PBE gives PbRuO3 (Pm-3m) (at 7.5 GPa) a density of states at the Fermi level of 0.537 states/eV per atom, a spin polarization near the Fermi level of -8.53 % and a largest atomic spin magnetic moment of 1.033 Bohr magnetons. LDA predicts that NbCuCs2Se4 (Fddd) (uniaxial strain ε = +4.5% along [001]) has a calculated minimum direct energy gap of 1.958 eV. When unstrained SnAg3 (Pmmn) is measured, the band gap is 0 eV (a metal, no gap). PBE predicts that ε-SnAg3 (+2.4% biaxial strain parallel to (010), zero out-of-plane strain) has a calculated band gap of 0.00 eV. PBEsol+D3(BJ) gives ordered CdSe0.5Te0.5 (R3m) a mean atomic volume of 30.1 Å^3/atom. PBEsol gives Pb6SSe3Te2 (Pm) a mean atomic volume of 29.5 Å^3/atom. PBE gives EuGd2O3 (Imm2) a N(E) within ~0.4 eV of EF of 0.664 states/eV per atom and a largest atomic spin magnetic moment of 6.587 Bohr magnetons. PBEsol gives α-cesium tin triiodide (Pm-3m) a calculated band gap of 0.45 eV. PBEsol predicts that Al2IrMn (P4/mmm) has a wavenumber of the lowest-lying optical phonon at the Brillouin zone centre (negative if imaginary) of 117.8 1/cm. Experimentally, InN (F-43m) has a highest zone-centre phonon of 457 cm⁻¹ (film, Raman scattering). PBEsol gives indium(III) nitride ((0001)-plane biaxial strain: +1.2%) (remark: without LO-TO splitting) an ω_max(Γ) of 539 1/cm. mBJ gives titanium orthosilicate (Cmmm) an electron band mass of 1.12 m₀. In the lab, Al (Fm-3m) shows a band gap of 0 eV (a metal, no gap). PBE predicts that aluminium (initial space group R-3m) has a calculated band gap of 0.00 eV. PBE predicts that zinc silicon nitride (P3m1) (remark: doubtful) has a static dielectric constant of 10.9. rev-vdW-DF2 predicts that ferrous selenide (P4/nmm) (remark: doubtful) has a wavenumber of the lowest-lying optical phonon at the Brillouin zone centre (negative if imaginary) of 142.3 1/cm. PBE predicts that Al3N2As (P3m1) has a mean atomic volume of 13.9 Å^3/atom. r²SCAN+rVV10 predicts that GeGa2Te4 (R-3m) (uniaxial strain ε = +3% along [0001]) has a N(E) within ~0.2 eV of EF of 0.330 states/eV per atom. HSEsol predicts that AgInPBr (I212121) (at 2 GPa) has a calculated band gap of 1.33 eV. MACE-MPA-0 (machine-learned potential) predicts that Co2NCl (P3m1) (remark: doubtful: it relaxed to a cell whose proportions differ from the given one's by over 8%) has a bulk elastic modulus of 60 GPa. PBEsol predicts that Al2ScGaO6 (Pmma) (Pmma-ordered, unlike-pair fraction 67%) has a ΔHf of -2.82 eV per atom. HSEsol predicts that Sc2MgC2 (P-6m2) has a calculated minimum direct energy gap of 0.694 eV. WC predicts that strontium hafnium sulfide (P3m1) has a hole eff. mass (directional harmonic avg.) of 0.638 m₀. r2SCAN predicts that NiCo3Si8 (C2/m) (uniaxial strain ε = -0.5% along [010]) has a N(E) within ~0.4 eV of EF of 0.261 states/eV per atom, an E(ε) − E(0) of 0.224 meV per atom and a longitudinal stress in uniaxial tension (+) or compression (−) of -1.130 GPa. HSE06@PBE predicts that β-zirconium(IV) molybdate has a calculated band gap of 4.64 eV. PET-OMAD-S (machine-learned potential) predicts that ordered Si1.5Ge3.5C (Cm) has a Debye characteristic temperature from elastic data of 417.2 K. CHGNet 0.3.0 (machine-learned potential) predicts that calcite-type cobalt(II) carbonate (uniaxial strain ε = +1.5% along [0001]) (remark: without LO-TO splitting) has an ω_max(Γ) of 1094 1/cm.